First-principles data

[r²SCAN] hexagonal HfN (hafnium nitride) (P6̄2m), +1.5% (0001) biaxial strain: mean atomic volume = 12.9 Å3/atom; vs experiment: unstrained HfN (Fm-3m): volume 11.53 Å³/atom (diffraction)
[HSE06+D3] orthorhombic BSF (Amm2): calculated E_g = 3.79 eV
[HSE03] trigonal Sr₃NiSb₂O₉ (P3̄m1): calculated E_g = 1.96 eV
[PBEsol] tetragonal intermetallic Rh₅Zn₄Al (P4/mmm): lowest Γ-point phonon frequency excluding acoustic modes (imaginary reported as negative) = 72.36 cm-1